Simulation summary

| compound | symmetry | theory | volume [Å³ per atom] | measured |
|---|---|---|---|---|
| anti-Ruddlesden-Popper Ba$_{4}$Sb$_{2}$O | I4/mmm, tetragonal | DFT-PBEsol | 35.7 | volume 33.55 Å³/atom (diffraction) |